First-principles data

According to r2SCAN, ThGeSi (P6̄m2, No. 187) has a shear modulus G of 26 GPa and a Young's modulus of 71 GPa.
At the r2SCAN level, HfTaC2 (R-3m) shows a shear modulus G of 220 GPa and a Young's modulus of 528 GPa. Experiment gives HfTaC2 (alloy, Fm-3m) a Young's modulus of 559.3 GPa.
At the r2SCAN+rVV10 level, CuAlGeSe₄ (I4̄, No. 82) shows a shear modulus G of 27 GPa and a Young's modulus of 67 GPa.
At the r2SCAN level, GdYSeS (R3m) shows a shear modulus G of 44 GPa and a Young's modulus of 114 GPa.
According to r2SCAN+rVV10, Cs₂PtO₂ (Immm, No. 71) has a shear modulus G of 30 GPa and a Young's modulus of 77 GPa.
According to PBE, ZrAu₄ (I4/m, No. 87) has a shear modulus G of 34.7 GPa and a Young's modulus of 96 GPa.
At the PBE level, Ba₂PbTiO₆ (Fm3̄m, No. 225) shows a shear modulus G of 77.8 GPa and a Young's modulus of 195 GPa.
According to r2SCAN, BaPb₂F₆ (P3̄m1, No. 164) has a shear modulus G of 24 GPa and a Young's modulus of 65 GPa.
According to r2SCAN, CaNi2Zn3 (P6/mmm) has a shear modulus G of 48 GPa and a Young's modulus of 123 GPa.
According to r2SCAN, Lu₃Ni₂CuAl₃ (P6̄2m, No. 189) has a shear modulus G of 47 GPa and a Young's modulus of 122 GPa.
According to r2SCAN, Cs₃CoF₅ (P4̄3m, No. 215) has a shear modulus G of 7 GPa and a Young's modulus of 19 GPa.
At the r2SCAN level, Ca2Ni4SiP3 (P4mm) shows a shear modulus G of 77 GPa and a Young's modulus of 191 GPa.
At the r2SCAN level, Li₂LaTa₂O₇ (I4/mmm, No. 139) shows a shear modulus G of 73 GPa and a Young's modulus of 180 GPa.
According to PBE, LuAg₄ (I4/m, No. 87) has a shear modulus G of 30.8 GPa and a Young's modulus of 83 GPa.
At the r2SCAN level, Li₄RhAlGe₂ (P4̄m2, No. 115) shows a shear modulus G of 45 GPa and a Young's modulus of 111 GPa.
At the PBE level, CrB-type VB (Cmcm) shows a shear modulus G of 234 GPa and a Young's modulus of 545 GPa.